Computed values

Crystal  Symmetry  Case  lab value  Method  Remark  Result
CrN4Ti3  Pm-3m  -  -  MACE-MPA-0 (machine-learned potential)  -  shear modulus (Hill average) 124.8 GPa; Young's modulus (Hill average) 316.2 GPa; highest zone-centre vibration of the computed cell 441.2 cm⁻¹; Poisson's ratio (Hill average) 0.267; longitudinal speed of sound in a polycrystal 8.318 km/s; transverse speed of sound in a polycrystal 4.689 km/s
CN4Ta2Ti3  P3m1  -  -  DFT-PBEsol  -  lowest optical phonon at the zone centre (negative if imaginary) 73.50 cm⁻¹
A15 V3Sn  Pm-3n  +0.5% biaxial strain in the (001) plane  -  DFT (r2SCAN)  -  lowest optical phonon at the zone centre (negative if imaginary) 92.52 cm⁻¹
CdHg4S4Se  R3m  -  -  DFT-PBEsol  -  energy of formation -0.3 eV/atom
CaO8Zn7  P3m1  (10-10) plane strained biaxially by +2.25%  -  DFT-PBEsol  doubtful  static permittivity 10
HfP2Si2Ta  P4mm  -  -  DFT (r2SCAN)  -  volume 16 Å³/atom
Sr2PbO4  P21/m  at 4 GPa  Sr2PbO4 (orthorhombic Pbam) at ambient pressure: band gap 1.75 eV (powder, 300 K, UV-Vis diffuse reflectance)  evGW0@r²SCAN  -  computed smallest direct gap 3.533 eV
AuCuPd2  P4/mmm  -  -  hybrid DFT (HSE06)  doubtful: it relaxed to a cell whose proportions differ from the given one's by over 8%  energy of formation -0.2 eV/atom
α-Ta2C  P-3m1  +3.6% shear strain between [11-20] and [1-100]  -  WC  doubtful  mean Fermi velocity 3.988 10⁵ m/s
PtTa4  I4/m  -  -  HSE12s  -  density of states within about 0.4 eV of the Fermi level 0.608 states/eV per atom
B2 RhAl  Pm-3m  -2% biaxial strain in the (110) plane  -  rev-vdW-DF2  without LO-TO splitting  top optical phonon 316 cm-1
MoRu3TaTi  P3m1  -  -  DFT (r2SCAN)  -  density of states within about 0.2 eV of the Fermi level 1.178 states/eV per atom; Drude plasma energy (mean over directions) 3.752 eV; Drude plasma energy (in the basal plane) 3.590 eV; Drude plasma energy (along c) 4.056 eV; resistivity times mean free path, ρλ (mean over directions) 9.792 10⁻¹⁶ Ω m²; resistivity times mean free path, ρλ (in the basal plane) 10.39 10⁻¹⁶ Ω m²
MoSe3TeZr  P3m1  -  -  r²SCAN+rVV10  -  lowest optical phonon at the zone centre (negative if imaginary) 20.91 cm⁻¹
Pb2HfGeN4  Cm  -  -  OFR2  -  energy of formation -0.4 eV/atom
AsPd5Tl  P4/mmm  with the lattice vectors of CdPd5As  -  DFT (r2SCAN)  -  computed band gap 0.0 eV
InAl2P3  Imm2  at 3 GPa  -  DFT (r2SCAN)  -  longest distance from Al to its first shell of neighbours 2.357 Å; change in volume -3.303 %
SrAl2O4  P21/m  -  -  r²SCAN+rVV10  -  mean electron mass 1.18 m_e
FH3K2Mg  Immm  under 1.5 GPa pressure  -  hybrid DFT (HSE06)  -  computed smallest direct gap 5.159 eV
Sn4SSe2Te  R3m  -  -  DFT-PBEsol  doubtful: the gap is so narrow that the bands may be inverted  mean electron mass 0.12 m_e
Ir3Zn  P4/mmm  -  -  hybrid DFT (HSE06)  -  density of states within about 0.2 eV of the Fermi level 0.513 states/eV per atom; mean Fermi velocity 6.472 10⁵ m/s; shear modulus (Hill average) 146.4 GPa; Young's modulus (Hill average) 374.0 GPa; elastic constant C11 569.4 GPa; elastic constant C12 118.9 GPa
MgS2Zn  P3m1  (0001) plane strained biaxially by +1.2%  -  r²SCAN+D4  -  computed band gap 3.0 eV
Nb4Pd  Fmmm  -  -  PET-OMAD-S (machine-learned potential)  -  energy of formation -0.1 eV/atom
MgAg2SnSe4  P-42m  +1.5% uniaxial strain along [001]  -  DFT (r2SCAN)  without LO-TO splitting  top optical phonon 290 cm-1
calcium gallium sulfide  Cccm  -  -  DFT (LDA)  doubtful: it includes the strain energy of another functional's geometry  energy of formation -1.2 eV/atom
Ba3Sr  Fm-3m  -  -  hybrid DFT (HSE06)  -  energy of formation 0.0 eV/atom
Ni4SiY  Cmmm  -  -  DFT (r2SCAN)  -  lowest optical phonon at the zone centre (negative if imaginary) 112.2 cm⁻¹
Al2PdPt  P4/mmm  -  -  MACE-MPA-0 (machine-learned potential)  -  energy of formation -0.9 eV/atom
Mo3O12W  Cm  under 6 GPa pressure  -  PET-MAD-S 1.6 (machine-learned potential)  -  volume 13 Å³/atom
BaPRu  P4/nmm  -  -  DFT (r2SCAN)  -  lattice constant a 4.056 Å; lattice constant c 10.01 Å; density 5.433 g/cm³; mean distance to the nearest neighbour 2.665 Å
AgAlB4  P6/mmm  -  -  RPA@r²SCAN  -  energy of formation 0.1 eV/atom
BiNa2SeTe3Y  Pm  -  -  DFT-PBEsol  -  longitudinal speed of sound in a polycrystal 3.197 km/s; transverse speed of sound in a polycrystal 1.830 km/s; elastic Debye temperature 194.8 K
TiZn3  P4/mmm  -  -  DFT (r2SCAN)  -  density 6.978 g/cm³; mean distance to the nearest neighbour 2.665 Å; lattice constant a 2.844 Å; lattice constant c 7.180 Å; mean distance from the Ti site to its 12 nearest neighbours 2.787 Å